Computed values

We ran PBE on the (100) surface of TiNiSi2 (Pmn21) (9.5 Å film) and found that its work function φ is 4.3 eV.
When a neutral O interstitial in Hf2ReIr (Fm-3m) (32-atom cell) is calculated with PBEsol, the largest displacement of a host atom is 0.376 angstrom.
When In substituting for Al (site 1 of 2) in Al4Hf2C5 (R-3m) (25% In) is calculated with BLYP, the electronic density of states near the Fermi level (within about 0.4 eV) is 0.126 states/eV per atom.
When a two-dimensional (2D) nanosheet of Ge₂Sb₂Se₅ (P3̄m1, #164) (2 layers thick) is calculated with rev-vdW-DF2, the computed min. direct gap is 0.265 eV.
We ran r2SCAN on sodium nitrite (010) (Imm2, #44) (d_slab = 13.5 Å) and found that its γ_surf is 0.4 J m-2.
We ran PBEsol on CuAl2-type diiron boride (101) (d_slab = 6.4 Å) and found that its work function φ is 4.4 eV. When Fe2B (I4/mcm) is measured, the work function is 3.3 eV.
When Nb₄ZnAg₂Al₆Si₃ (Pmm2, #25) is calculated with PET-OMat-S (machine-learned potential), the E_f is -0.3 eV/atom.
When GeSi2O6 (C2) is calculated with r2SCAN, the cell length a is 8.644 angstrom, the b lattice parameter is 4.899 angstrom, the c-axis lattice parameter is 5.488 angstrom and the cell angle beta (conventional cell) is 90.53 °.
When Na8Tl2ClF7Br2 (Pm) is calculated with LDA (remark: doubtful: it includes the strain energy of another functional's geometry), the E_mix (ref. Na₄TlCl₄Br and Na₄TlF₄Br, both R3̄m) is 12.15 meV per atom.
When a (110)-cut slab of cobalt aluminide (ca. 8 Å thick, outermost aluminum exchanged for platinum) is calculated with PBEsol, the magnetic moment per atom is 0.8 μB per atom.
We ran LAK on the (11-20) surface of CdHgTe2 (P3m1) (9.2 Å film) and found that its electron affinity is 3.9 eV.
When a neutral In vacancy defect (VIn) (site 4 of 4) in In₄PAs₃ (R3m, #160) (32-site supercell, all Δμ = 0 relative to the elemental phases) is calculated with BLYP (remark: doubtful: it includes the strain energy of another functional's geometry), the E_form is 2.3 eV.
We ran optB88-vdW on B replacing N (BN) in Ta₃CN₂ (R32, #155) (site fraction 1/8) and found that its electronic density of states near the Fermi level (within about 0.4 eV) is 0.533 states/eV per atom.
We ran HSE06 on the (111) facet of cuprite (cuprous oxide) (d_slab = 9.9 Å) and found that its valence band maximum below the vacuum level is 5.8 eV. In experiments on it, the ionisation energy is 5.78 eV ((111) face, 90 K, 6 eV laser photoemission).
When a sheet of Sc2Ge2Se5 (P-3m1) (1 layer) is calculated with LDA (remark: doubtful: it includes the strain energy of another functional's geometry), the E_f is -1.0 eV/atom.
We ran PBE on the (100) surface of HfTi5N6 (C2/m) (19.4 Å film) and found that its mean nearest-neighbour distance is 2.103 angstrom, its film thickness measured between the outermost atomic centers is 17.40 angstrom and its min. internuclear distance is 2.050 angstrom.